| formula | space group | system | theory | remark | result | observed |
|---|---|---|---|---|---|---|
| Y2NiSiS6 | P4/mmm | - | LDA | - | density of states within about 0.2 eV of the Fermi level 0.368 states/eV per atom | - |
| rutile GeO2 | P42/mnm | -0.75% uniaxial strain along [001] | PBEsol | - | lattice constant a 4.438 Å; lattice constant c 2.865 Å; density 6.157 g/cm³; mean distance to the nearest neighbour 1.879 Å; shortest distance from O to its first shell of neighbours 1.879 Å; longest distance from O to its first shell of neighbours 1.922 Å | unstrained GeO2 (tetragonal, P42/mnm): a = 4.4, c = 2.9 Å, density = 6.239 g/cm³ (298 K) |
| hexagonal close-packed Mg | - | ε_biax = -1.5% in the (101̄0) plane | LDA | - | density of states within about 0.2 eV of the Fermi level 0.398 states/eV per atom | - |
| SSe₇W₄ | P3m1 | - | PBE+D3(BJ) | - | mean electron mass 0.50 electron masses | - |
| O₆SnSr₂Ti | P4mm | in the Ba₂SnTiO₆ lattice | PBE | without LO-TO splitting | top optical phonon 689 cm⁻¹ | - |
| MoN₂Nb | P3̄m1 | - | revTPSS | - | calculated band gap 0.0 eV | - |
| L12 Ni₃Pd | - | - | EAM (force field) | - | bulk modulus 157 GPa | - |
| BaO₆SrTi₂ | P4/mmm | - | LDA | - | density 5.853 g/cm³; mean distance to the nearest neighbour 2.097 Å; lattice constant a 3.896 Å; lattice constant c 7.787 Å; mean distance from the Ti site to its 6 nearest neighbours 1.948 Å | - |
| rhombohedral Sb | R-3m | - | PBE+D3 | without LO-TO splitting | top optical phonon 146 cm⁻¹ | highest zone-centre phonon = 155.8 cm⁻¹ (single crystal, 7 K, femtosecond pump-probe reflectivity) |
| Ta4MoS8 | P-3m1 | +2.25% uniaxial strain along [0001] | optB88-vdW | - | density of states within about 0.4 eV of the Fermi level 0.508 states/eV per atom; energy relative to the unstrained cell 1.627 meV/atom; uniaxial stress, positive in tension 1.152 GPa | - |
| CoF₆MnRb | C2/m | - | PBE+U | - | lattice constant a 12.82 Å; lattice constant b 7.300 Å; lattice constant c 7.779 Å; β of the conventional cell 127.2 ° | - |
| O₄SiSn | Cc | - | PBE | - | bulk modulus 21 GPa | - |